{"compound": "monoclinic HfO2", "space_group": "P21/c", "system": "neutral O vacancy (V_O) (4-fold site), calculated in a cell of 24 atoms", "method": "PBEsol", "average outward relaxation of the first-neighbor shell around the defect [Å]": -0.003, "largest displacement of a host atom [Å]": 0.048}
{"compound": "TiAl", "space_group": "P-6m2", "system": "(11-20) surface, 7.2 Å thick film", "method": "PET-OMAD-S (machine-learned potential)", "surface energy σ [J/m2]": 1.7}
{"compound": "MgIn2TiN4", "space_group": "P-6m2", "method": "rSCAN", "remark": "doubtful: it includes the strain energy of another functional's geometry", "formation energy from the elements [eV/atom]": -0.6}
{"compound": "SeS", "space_group": "C2", "method": "PBEsol", "lattice parameter along the a axis [Å]": 11.95}
{"compound": "GeSi4C", "space_group": "P3m1", "system": "(11-20) surface, 7.2 Å thick film", "method": "r²SCAN", "density of electronic states g(E) within roughly 0.2 eV on either side of the Fermi level [states/eV per atom]": 0.203}
{"compound": "MgCdHgTe3", "space_group": "C222", "method": "PBEsol", "volume [Å3/atom]": 34}
{"compound": "Sc5AlN6", "space_group": "C2/m", "method": "PET-OMAD-S+D3(BJ) (machine-learned potential)", "bulk modulus [GPa]": 220}
{"compound": "CdIn", "space_group": "P4/nmm", "method": "PBEsol", "formation energy from the elements [eV/atom]": 0.0}
{"compound": "SiO2", "space_group": "P21", "method": "PBEsol", "volume [Å3/atom]": 15, "experiment": "SiO2 (P3221): volume 12.56 Å³/atom (298 K, diffraction)"}
{"compound": "WTe2", "system": "sheet", "method": "Stillinger-Weber (force field)", "highest Gamma-point phonon wavenumber of the calculated cell [1/cm]": 263.8}
{"compound": "Ag3In", "space_group": "P-3m1", "system": "neutral Ag vacancy (V_Ag) (next to 12 Ag), calculated in a cell of 36 atoms", "method": "r²SCAN", "density of electronic states g(E) within roughly 0.4 eV on either side of the Fermi level [states/eV per atom]": 0.277}
{"compound": "Ge2SeS3", "space_group": "Cm", "method": "PBE+D3(BJ)", "average distance from Se to its 2 nearest neighbors [Å]": 2.377, "average distance from S to its 2 nearest neighbors [Å]": 2.248}
{"compound": "MgPd2PtN3F3", "space_group": "Pm", "method": "PET-MAD-S 1.6 (machine-learned potential)", "remark": "doubtful: the cell and its end members may not have kept one structure", "mixing enthalpy with respect to Pm MgPt3N3F3 and Pm MgPd3N3F3 [meV per atom]": -61.58}
{"compound": "SnGeS2", "space_group": "Pmc21", "system": "2D sheet, thickness of 3 layers", "method": "HSE06@PBE", "calculated min. direct gap [eV]": 1.723}
{"compound": "LiScS2", "space_group": "R-3m", "system": "(11-20) surface, 7.4 Å thick film", "method": "PBE", "surface energy σ [J/m2]": 0.8}
{"compound": "chalcopyrite AgGaSe2", "space_group": "I-42d", "system": "(110) surface, 6.4 Å thick film", "method": "PBE", "EA [eV]": 4.2}
{"compound": "Sb2S3", "space_group": "C2/m", "system": "2D sheet, thickness of 2 layers", "method": "LDA", "cleaving energy [J/m2]": 0.2}
{"compound": "Hf2SnSe6", "space_group": "P-3m1", "system": "substitutional As on the Se site (As_Se) (site 1 of 3), 1 in every 24 substituted", "method": "r2SCAN+D3(BJ)", "remark": "doubtful", "total spin moment per cell [Bohr magnetons]": 0.343, "maximum atom-resolved spin moment [Bohr magnetons]": 0.059}
{"compound": "Mo4S3Se4Te", "space_group": "P3m1", "method": "LDA", "calculated energy gap between occupied and unoccupied states [eV]": 0.073}
{"compound": "Ge3N4", "space_group": "I-43d", "method": "PBE", "volume [Å3/atom]": 12}
{"compound": "Au", "space_group": "Im-3m", "method": "r²SCAN", "volume [Å3/atom]": 18, "experiment": "Au (Fm-3m): volume 16.88 Å³/atom (293 K, diffraction)"}
{"compound": "greenockite (CdS)", "system": "(11-20) surface, 10.3 Å thick film", "method": "HSE06@PBE", "calculated electronic band gap [eV]": 2.7, "experiment": "bulk CdS (P63mc): band gap 2.42 eV"}
{"compound": "Ti3N2", "space_group": "R-3c", "method": "PBEsol", "density of electronic states g(E) within roughly 0.4 eV on either side of the Fermi level [states/eV per atom]": 0.495}
{"compound": "MoVS2Se2", "space_group": "P-6m2", "system": "neutral vanadium vacancy (Vac_V), calculated in a cell of 24 atoms", "method": "PBE+D3(BJ)", "average outward relaxation of the first-neighbor shell around the defect [Å]": 0.089, "largest displacement of a host atom [Å]": 0.106}
{"compound": "SiSe2", "space_group": "I-42d", "system": "(110) surface, 6.3 Å thick film", "method": "PBE", "EA [eV]": 4.3}
{"compound": "ZnI2", "space_group": "P-3m1", "method": "PET-MAD-S 1.6+D3(BJ) (machine-learned potential)", "highest Gamma-point phonon wavenumber of the calculated cell [1/cm]": 169.4}
{"compound": "Al2Cu", "space_group": "Cmcm", "system": "(010) surface, 5.8 Å thick film", "method": "PBE+D3", "remark": "doubtful: it includes the strain energy of another functional's geometry", "surface energy σ [J/m2]": 1.5}
{"compound": "TiH", "space_group": "Fm-3m", "system": "neutral Ti vacancy (V_Ti), hydrogen-rich, 54 atoms/cell", "method": "PBEsol", "E_f [eV]": 0.9}
{"compound": "TiMoN2", "space_group": "P-6m2", "method": "PBE", "density of electronic states g(E) within roughly 0.2 eV on either side of the Fermi level [states/eV per atom]": 0.340, "average Fermi velocity [10⁵ m/s]": 2.038, "G_H [GPa]": 212.1, "polycrystalline Young's modulus (Hill) [GPa]": 517.6, "stiffness matrix element C11 [GPa]": 577.4, "stiffness matrix element C12 [GPa]": 188.1}
{"compound": "Mg2CdZnS4", "space_group": "P3m1", "system": "(11-20) surface, 4.0 Å thick film", "method": "PBE", "E_vac − E_VBM [eV]": 6.4}
{"compound": "IrTe2", "system": "film, in (100) orientation,, thickness ≈ 10 Å", "method": "PBE", "lattice parameter along the a axis [Å]": 4.063, "unit-cell parameter b [Å]": 5.418, "mean nearest-neighbour (NN) spacing [Å]": 2.621, "thickness between the outermost atoms [Å]": 8.585}
{"compound": "hexagonal diamond Si", "system": "(0001) surface, H-passivated thin film, t = 19.1 Å", "method": "PBE", "surface formation energy with respect to the bulk and H2 molecules [J/m2]": 0.106}